Calculated properties

Experiment gives LuS (Fm-3m) a volume of 18.82 Å³/atom (diffraction). Within revTPSS, rock-salt LuS in Fm-3m is found to have a volume of 19.1 Å³/atom.
Within r²SCAN+rVV10, CrIn2F4 in I4/mmm is found to have a volume of 16.9 Å³/atom.
Within PBEsol, AlWHfC in P-6m2 (at 4 GPa) is found to have a volume of 14.2 Å³/atom.
Within PBE, VSi3C4 in P3m1 is found to have a volume of 10.9 Å³/atom.
Within PBE, ordered Hf0.5Ti0.5O2 in Cm (+1% uniaxial strain along [010]) is found to have a volume of 13.7 Å³/atom.
In the lab, HgSe (F-43m) shows a volume of 28.07 Å³/atom (diffraction). wurtzite mercury selenide was studied in LAK, where its volume equals 31.6 Å³/atom.
Experimentally, CoMoB (Pnma) has a volume of 10.26 Å³/atom (diffraction). Within LAK, CoMoB in Pnma is found to have a volume of 10.4 Å³/atom.
Within MACE-MPA-0 (machine-learned potential), Cu7Mo6 in R-3m is found to have a volume of 13.5 Å³/atom.
In experiments on unstrained BaTiO3 (P4mm), the volume is 12.85 Å³/atom (diffraction). Within SevenNet-l3i5 (machine-learned potential), tetragonal perovskite barium titanate (-2% uniaxial strain along [100]) is found to have a volume of 13.4 Å³/atom.
ordered Ta0.25Nb0.75N in R-3m (at 1.5 GPa) was studied in r²SCAN, where its volume equals 10.7 Å³/atom.
Hf3Ta3C2N in P3 was studied in PBEsol, where its volume equals 14.4 Å³/atom.
Within PET-OMat-S (machine-learned potential), VCaSrO4 in I4mm is found to have a volume of 13.2 Å³/atom.
Within PET-OMat-S (machine-learned potential), ordered Ga0.4Al0.6N in R3m is found to have a volume of 11.1 Å³/atom.
Within PET-OMAD-S (machine-learned potential), Sn4PbSe5 in I4/mmm is found to have a volume of 26.7 Å³/atom.
In experiments on Sc (P63/mmc), the volume is 24.97 Å³/atom (diffraction). Within PBEsol, hcp scandium in P6_3/mmc is found to have a volume of 23.6 Å³/atom.
GaAuSeTe in P3m1 (at 2 GPa) was studied in PBEsol, where its volume equals 26.9 Å³/atom.
Within LDA, AlBP2 in Cm is found to have a volume of 16.3 Å³/atom.
As measured, ScP (Fm-3m) has a volume of 18.74 Å³/atom (diffraction). rock salt scandium phosphide in Fm-3m was studied in LDA, where its volume equals 17.6 Å³/atom.
Within PBE+D3, Rb3HI2 in P4/mmm is found to have a volume of 49.5 Å³/atom.
GeTiO4 in P312 (+1% biaxial strain in the (0001) plane) was studied in r²SCAN, where its volume equals 21.5 Å³/atom.
In experiments on Pb (P63/mmc), the volume is 29.31 Å³/atom (diffraction). Within r²SCAN, hexagonal close-packed lead is found to have a volume of 30.9 Å³/atom.
NbY in Cm (-3% uniaxial strain along [100]) was studied in PBE, where its volume equals 24.5 Å³/atom.
Within MACE-MPA-0 (machine-learned potential), collapsed tetragonal Fe2LaAs2 is found to have a volume of 17.4 Å³/atom.
FeZr6Te2 in P-62m (+1.5% biaxial strain in the (0001) plane) was studied in PET-OMat-S (machine-learned potential), where its volume equals 21.6 Å³/atom.
Within PBEsol, ordered InP0.25Sb0.75 in P3m1 (-0.8% biaxial strain in the (0001) plane) is found to have a volume of 31.9 Å³/atom.
Within BLYP, W3CP2 in R32 is found to have a volume of 13.9 Å³/atom.
HfFe5Sn2Ge2 in Cm (+3% biaxial strain in the (100) plane) was studied in PET-OMat-S (machine-learned potential), where its volume equals 16.8 Å³/atom.
Within PBE, zinc blende hafnium carbide is found to have a volume of 16.2 Å³/atom.
ordered Sn0.5Ge0.5 in I-4m2 (+1.6% biaxial strain in the (001) plane) was studied in PET-MAD-S 1.6 (machine-learned potential), where its volume equals 29.6 Å³/atom.
When SrSi2 (P4332) is measured, the volume is 23.04 Å³/atom (diffraction). Within PBEsol, SrSi2 (strontium disilicide) in Pnma is found to have a volume of 24.6 Å³/atom.
ordered MoS0.5Se1.5 in P-6m2 was studied in GFN1-xTB (tight binding) (remark: doubtful: it relaxed to a cell whose proportions differ from the given one's by over 8%), where its volume equals 19.6 Å³/atom.
In the lab, WN (P-6m2) shows a volume of 10.23 Å³/atom (diffraction). δ-WN in P-6m2 was studied in PW91, where its volume equals 10.3 Å³/atom.